When ScTe [No. 129] is calculated with WC (remark: doubtful: it includes the strain energy of another functional's geometry), the formation energy is -1.18 eV/atom.
When In5PAs4 [No. 44] is calculated with PET-MAD-S 1.6 (machine-learned potential), the formation energy is -0.38 eV/atom.
When ZnAs2 [No. 98] is calculated with PBEsol+D3, the formation energy is -0.06 eV/atom. In the lab, ZnAs2 (P21/c) shows a formation enthalpy of -73.61 kJ/mol (emf of a molten-salt cell).
When Co4MnSc [No. 216] is calculated with HSE06 hybrid DFT, the formation energy is -0.28 eV/atom.
We ran RPA@r²SCAN on GaAl2ScN4 [No. 25] and found that its formation energy is -1.31 eV/atom.
We ran DFT-LDA on BiFeTiNaO6 [No. 146] (remark: doubtful: it includes the strain energy of another functional's geometry) and found that its formation energy is -2.04 eV/atom.
We ran DFT (PBEsol) on PtSiS3 [No. 12] (remark: doubtful: it includes the strain energy of another functional's geometry) and found that its formation energy is -0.56 eV/atom.
When Sr3BaCs4As2Sb2 [No. 42] is calculated with PET-OMAD-S+D3(BJ) (machine-learned potential), the formation energy is -0.81 eV/atom.
When AlGaHg2 [No. 12] is calculated with HSE06 hybrid DFT, the formation energy is 0.11 eV/atom.
When AlB2-type MgB2 [No. 191] is calculated with r2SCAN meta-GGA, the formation energy is -0.18 eV/atom. As measured, it has a formation enthalpy of -55.66 kJ/mol, or -0.1923 eV/atom (calorimetry).
We ran PET-MAD-S 1.6 (machine-learned potential) on Ag2Te2Se [C2/m] and found that its formation energy is -0.02 eV/atom.
We ran TPSS on Ag2HfSe3 [Imm2] (remark: doubtful: it includes the strain energy of another functional's geometry) and found that its formation energy is -0.52 eV/atom.
We ran SCAN on V2BiYO8 [No. 119] (remark: doubtful: it includes the strain energy of another functional's geometry) and found that its formation energy is -2.72 eV/atom.
We ran BLYP+D3(BJ) on Ba2GeSiN4 [No. 82] (remark: doubtful: it includes the strain energy of another functional's geometry) and found that its formation energy is -1.15 eV/atom.
We ran RPA@r²SCAN on CCl4 [I-42m] and found that its formation energy is -0.24 eV/atom.
When Mo4SnPb3O16 [R3] is calculated with DFT-LDA (remark: doubtful: it includes the strain energy of another functional's geometry), the formation energy is -1.86 eV/atom.
When CuNiSr2As2 [No. 187] is calculated with SevenNet-l3i5 (machine-learned potential), the formation energy is -0.80 eV/atom.
When Cu2LaMg [No. 194] is calculated with SG4, the formation energy is -0.13 eV/atom.
When YBa [No. 187] is calculated with HSE06 hybrid DFT, the formation energy is 0.34 eV/atom.
We ran DFT-LDA on Sn3Sb2Se6 [No. 162] and found that its formation energy is -0.23 eV/atom.
When LaCa2O3 [No. 164] is calculated with r2SCAN meta-GGA, the formation energy is -3.11 eV/atom.
We ran DFT (PBEsol) on chalcopyrite LiInS2 [I-42d] and found that its formation energy is -0.96 eV/atom.
We ran HSE06 hybrid DFT on ZrHf2S2Se4 [C2] (remark: doubtful: it includes the strain energy of another functional's geometry) and found that its formation energy is -1.60 eV/atom.
We ran DFT (PBEsol) on ZnAg2SiS2TeSe [No. 1] and found that its formation energy is -0.34 eV/atom.
When ScInN2 [R-3m] is calculated with SCAN (remark: doubtful: it includes the strain energy of another functional's geometry), the formation energy is -1.05 eV/atom.
We ran r2SCAN meta-GGA on CuLiHf4 [No. 65] and found that its formation energy is 0.00 eV/atom.
When CsScTe2 [P63/mmc] is calculated with r2SCAN meta-GGA, the formation energy is -1.48 eV/atom.
When MgGeS2 [P63mc] is calculated with r2SCAN meta-GGA (remark: doubtful: it includes the strain energy of another functional's geometry), the formation energy is -0.81 eV/atom.
When Nb3TiS5Se3 [No. 156] is calculated with rVV10, the formation energy is -1.08 eV/atom.
When KLiF2 [C2/m] is calculated with r2SCAN meta-GGA, the formation energy is -2.95 eV/atom.
When ZrMoTe4 [Pmmn] is calculated with r2SCAN meta-GGA (remark: doubtful: it includes the strain energy of another functional's geometry), the formation energy is -0.54 eV/atom.
We ran DFT (PBEsol) on MnWV2Ta2 [No. 99] and found that its formation energy is -0.09 eV/atom.